First-principles data

[DFT (r2SCAN)] Rh₂PdSi₃ (space group No. 62): formation energy = -0.77 eV per atom
[DFT (r2SCAN)] NbCrCo2 (space group Cmcm), no spin: formation energy = 0.24 eV per atom
[DFT (r2SCAN)] ScRu₃Ge (space group No. 174): formation energy = -0.39 eV per atom
[MS2] YCu₂ (space group No. 74): formation energy = -0.24 eV per atom
[DFT (r2SCAN)] BaLu₂Se₄ (space group No. 62): formation energy = -2.24 eV per atom
[r²SCAN+U+rVV10] AgMnSbO₄F₂ (space group No. 2): formation energy = -1.74 eV per atom
[DFT (r2SCAN)] Fe2Ir3 (space group R-3m): formation energy = -0.08 eV per atom
[r²SCAN+U] Al₂VO₄ (space group No. 11): formation energy = -3.00 eV per atom
[DFT (r2SCAN)] Nb3Ru (space group Pm-3n): formation energy = -0.24 eV per atom
[r²SCAN+U] KLaFe₁₂O₂₀ (space group No. 196): formation energy = -1.74 eV per atom
[r²SCAN+U] K5Co7O12 (space group P1): formation energy = -1.33 eV per atom
[r²SCAN+rVV10] Bi₂Ga₄O₈(O₂) (space group No. 14): formation energy = -1.74 eV per atom
[r²SCAN+D4] Sc2CHF (space group P3m1): formation energy = -1.73 eV per atom
[DFT (r2SCAN)] LaIrCl (space group P-3m1): formation energy = -1.69 eV per atom
[DFT (PBEsol)] Fe₆Al₂C (space group No. 225): formation energy = -0.19 eV per atom
[DFT (r2SCAN)] LaMo3N5 (space group Cmcm): formation energy = -0.66 eV per atom
[DFT (r2SCAN)] NbMn₂Co₃B₃ (space group No. 51): formation energy = -0.39 eV per atom
[DFT (r2SCAN)] Ga5Si (space group C2/m): formation energy = 0.10 eV per atom
[r²SCAN+rVV10] YCrNbO₇ (space group No. 2): formation energy = -2.77 eV per atom
[DFT (r2SCAN)] Sr₂La₂O₅ (space group No. 11): formation energy = -3.31 eV per atom
[DFT (r2SCAN)] CrTa2O7 (space group I-4m2): formation energy = -2.74 eV per atom
[r²SCAN+U] ErNi₂ScO₅ (space group No. 2): formation energy = -2.74 eV per atom
[DFT (r2SCAN)] Zr₂ZnN (space group No. 63): formation energy = -1.15 eV per atom
[r²SCAN+U] Mg₂CoO₄ (space group No. 65): formation energy = -2.17 eV per atom
[r²SCAN+U+rVV10] CaCu₂O₂ (space group No. 141): formation energy = -1.63 eV per atom
[r²SCAN+U] Cu₂ZnMnIn₂O₆ (space group No. 7): formation energy = -1.57 eV per atom
[DFT (r2SCAN)] Lu₂Zn₂O₅ (space group No. 12): formation energy = -2.74 eV per atom
[r²SCAN+U+rVV10] V2MoO7 (space group P-1): formation energy = -2.21 eV per atom
[DFT (r2SCAN)] CuGaO (space group C2/m): formation energy = -1.16 eV per atom
[r²SCAN+rVV10] SnIrS₄ (space group No. 12): formation energy = -0.38 eV per atom
[DFT (r2SCAN)] alpha-quartz SiO2 (space group P3121): formation energy = -3.02 eV per atom; vs observed: formation enthalpy -910.6 kJ/mol (298.15 K, CODATA key value)
[r²SCAN+rVV10] InSbO3 (space group R3m): formation energy = -1.59 eV per atom